Computed values

## cubic ZrN
DFT (PBEsol) results
volume per atom: 11.8 Å^3/atom
experiment: volume = 11.99 Å³/atom (diffraction)

## Ga3NAs2 (space group Cm)
PET-OMAD-S (machine-learned potential) results
volume per atom: 18.3 Å^3/atom

## hcp Sc
DFT (PBEsol) results
volume per atom: 23.6 Å^3/atom
experiment: volume = 24.97 Å³/atom (diffraction)

## Au4Ag (space group R-3m)
EAM (force field) results
volume per atom: 16.9 Å^3/atom

## zinc-blende InAs (space group F-43m)
DFT (PBEsol) results
volume per atom: 28.2 Å^3/atom
experiment: volume = 27.79 Å³/atom (diffraction)

## 3R-MoSe2 (space group R3m)
PET-MAD-S 1.6+D3(BJ) (machine-learned potential) results
volume per atom: 20.6 Å^3/atom

## Zr₃C₂ (space group R-3c, No. 167)
r2SCAN meta-GGA results
volume per atom: 15.5 Å^3/atom

## Heusler ZrCu₂Al
EAM (force field) results
volume per atom: 15.2 Å^3/atom

## trigonal Te (space group P3121)
DFT-LDA results
volume per atom: 32.1 Å^3/atom
experiment: volume = 34.00 Å³/atom (diffraction)

## CoAgCu₂ (space group P4/mmm, No. 123)
PET-OMat-S (machine-learned potential) results
volume per atom: 13.1 Å^3/atom

## rhombohedral K₂Sn₂O₃ (space group R-3m, No. 166)
DFT-LDA results
volume per atom: 20.0 Å^3/atom
experiment: volume = 21.28 Å³/atom (diffraction)

## Hg₂ZnSSe₂ (space group Cm, No. 8)
SevenNet-l3i5 (machine-learned potential) results
volume per atom: 27.0 Å^3/atom